When K₅NaSe₃ (P6̄2m, #189) is calculated with HSE06@PBE, the calculated band gap Eg is 1.97 eV.

We ran SCAN on low kalsilite (KAlSiO₄) and found that its calculated band gap Eg is 5.17 eV.

We ran DFT-HSE06 on Cd₄Se₃Te (P3m1, #156) ((0001)-plane biaxial strain: +2.4%) and found that its calculated band gap Eg is 0.99 eV.

We ran HSEsol on HT-LiCoO₂ and found that its calculated band gap Eg is 4.06 eV.

When a 2D sheet of GeSb₂Se₂Te₂ is calculated with DFT-HSE06 (remark: doubtful: the step to a band edge, which was taken from another method's bands, may not hold here), the calculated band gap Eg is 0.85 eV.

We ran revPBE on SbVC₂ (P6₃mc, #186) and found that its calculated band gap Eg is 0.00 eV.

When YGe₂SbTe₅ (P3m1, #156) is calculated with rVV10, the calculated band gap Eg is 0.49 eV.

When Li₂VBiO₆ (R3, #146) (in the unit cell of Li₂NbBiO₆) is calculated with B3LYP, the calculated band gap Eg is 2.75 eV.

When SbGaS₂Te (Imm2, #44) is calculated with r²SCAN0, the calculated band gap Eg is 1.03 eV.

We ran DFT-PBE on Ba₂TiPbO₆ (Amm2, #38) ((100)-plane biaxial strain: +1.2%) and found that its calculated band gap Eg is 0.78 eV.

We ran HSE06@PBE on Al₃P₂As (I4̄m2, #119) (in the unit cell of Ga₃P₂As) and found that its calculated band gap Eg is 2.10 eV.

We ran vdW-DF-cx on β-ZrNCl and found that its calculated band gap Eg is 1.65 eV. As measured, it has a band gap of 3.0 eV.

We ran DFT-HSE06 on Sr₂TiMoO₆ (I4/m, #87) (+2% biaxial strain in (110), no Poisson relaxation) and found that its calculated band gap Eg is 0.00 eV.

When LiHgC₁₂ (P6/mmm, #191) is calculated with DFT-PBEsol (remark: doubtful: it relaxed to a cell whose proportions differ from the given one's by over 8%), the calculated band gap Eg is 0.00 eV.

We ran DFT (LDA) on MgZnO₂ (P3m1, #156) ((0001)-plane biaxial strain: +1%) and found that its calculated band gap Eg is 1.73 eV. Experimentally, MgZnO2 (alloy, P63mc) has a band gap of 4.5 eV (film).

We ran DFT-PBEsol on Ni₇Si₄ (P6̄m2, #187) ((0001)-plane biaxial strain: -1.5%) and found that its calculated band gap Eg is 0.00 eV.

When 6H-ZnS (P63mc) (-1.5% uniaxial strain along [0001]) is calculated with DFT-PBE, the calculated band gap Eg is 2.04 eV. In experiments on unstrained ZnS (6H, P63mc), the band gap is 3.84 eV.

When Hf₃Nb₂Te₁₀ (P3̄m1, #164) is calculated with PBE+D3(BJ), the calculated band gap Eg is 0.00 eV.

When full-Heusler LiIrGa₂ (+3% biaxial strain in (001), no Poisson relaxation) is calculated with vdW-DF-C09, the calculated band gap Eg is 0.00 eV. When unstrained LiIrGa2 (Fm-3m) is measured, the band gap is 0 eV (a metal, no gap).

When AgCuSe (Cmcm, #63) (at 15 GPa) is calculated with DFT-HSE06, the calculated band gap Eg is 0.00 eV.

When ZnSiN₂ (P3m1, #156) (+1.6% uniaxial deformation along [11̄00]) is calculated with HSE06@PBE, the calculated band gap Eg is 2.12 eV.

We ran DFT-r2SCAN on Li₂NbBiO₆ (R3, #146) and found that its calculated band gap Eg is 1.90 eV.

We ran DFT-r2SCAN on Ge5C7 (Cm) (-2.25% biaxial strain in the (010) plane, other dimensions held) and found that its calculated band gap Eg is 0.00 eV.

When B2 LiCl is calculated with GW (G₀W₀@LDA), the calculated band gap Eg is 6.73 eV. In the lab, LiCl (phase not stated) shows a band gap of 9.4 eV (minimum gap).

We ran DFT-PBE on Y₄HfZrO₁₀ (Amm2, #38) ((100)-plane biaxial strain: +2.25%) and found that its calculated band gap Eg is 4.15 eV.

When Zn3Ga2O6 (R3m) (+3% shear strain between [11-20] and [1-100]) is calculated with DFT-PBE, the calculated band gap Eg is 0.84 eV.

We ran revPBE on CrWN₂ (Pmm2, #25) (+1% uniaxial deformation along [010]) and found that its calculated band gap Eg is 0.00 eV.

When SrHfZn2 (P4/mmm) (-1% uniaxial strain along [001]) is calculated with DFT-PBE, the calculated band gap Eg is 0.00 eV.

We ran DFT-PBEsol on GeSi2 (I-4m2) (+2% uniaxial strain along [001]) and found that its calculated band gap Eg is 0.34 eV.

We ran revPBE on TlAlAs₂ (P4/mmm, #123) (at 1.5 GPa) and found that its calculated band gap Eg is 0.00 eV.

When TiCl₂ (P3̄m1, #164) (at 1.5 GPa) is calculated with DFT-HSE06, the calculated band gap Eg is 0.00 eV.

When a 2D sheet of BN (-2.4% uniaxial strain along the shortest lattice vector) is calculated with HSEsol, the calculated band gap Eg is 5.72 eV.